Q: What does r²SCAN give for TaNb2C2 (R-3m)?
A: The atomic volume is 12.9 Å^3/atom.

Task: estimate the GGA-PBEsol result for Sc4SbAs3O12 (R3m).
Answer: atomic volume 14.4 Å^3/atom

Q: What does HSE give for Mg2Zn6Se3STe4 (Fmm2)?
A: The atomic volume is 26.4 Å^3/atom.

Task: estimate the r²SCAN result for InAl2PSb2 (Imm2).
Answer: atomic volume 27.9 Å^3/atom

Q: What does r²SCAN give for CuS (copper monosulfide) (F-43m)?
A: The atomic volume is 17.2 Å^3/atom.
Experimentally, CuS (P63/mmc) has a volume of 17.01 Å³/atom (diffraction).

Q: What does MACE-MPA-0 (machine-learned potential) give for HfZrSi2O8 (I-4)?
A: The atomic volume is 10.1 Å^3/atom.

Q: What does MACE-MPA-0 (machine-learned potential) give for Fe2Ru3Co4Ni (Pm)?
A: The atomic volume is 12.1 Å^3/atom.

Q: What does PET-OMat-S (machine-learned potential) give for Ta4MoWCo10 (Fmmm)?
A: The atomic volume is 12.9 Å^3/atom.

Task: estimate the r²SCAN+rVV10 result for Ca4PbTe5 (I4/mmm).
Answer: atomic volume 32.5 Å^3/atom

Task: estimate the PET-OMAD-S (machine-learned potential) result for orthorhombic silver thiogallate.
Answer: atomic volume 21.0 Å^3/atom
Measurements on AgGaS2 (I-42d) find a volume of 21.30 Å³/atom (diffraction).

Task: estimate the GGA-PBEsol result for Ba2Cu3NiP8 (P-4m2).
Answer: atomic volume 18.1 Å^3/atom

Task: estimate the r²SCAN result for Au3Cu (Pm-3m).
Answer: atomic volume 16.1 Å^3/atom
Experiment gives it a volume of 15.76 Å³/atom (diffraction).

Task: estimate the r²SCAN result for Be2Cu4SiGeSe8 (Imm2).
Answer: atomic volume 20.1 Å^3/atom

Task: estimate the GGA-PBEsol result for Ba2PdGe (R3m).
Answer: atomic volume 37.5 Å^3/atom

Task: estimate the GGA-PBEsol result for Rh2NiGe (Fm-3m).
Answer: atomic volume 12.8 Å^3/atom

Q: What does GGA-PBEsol give for HgZn2CdS4 (Pm)?
A: The atomic volume is 22.1 Å^3/atom.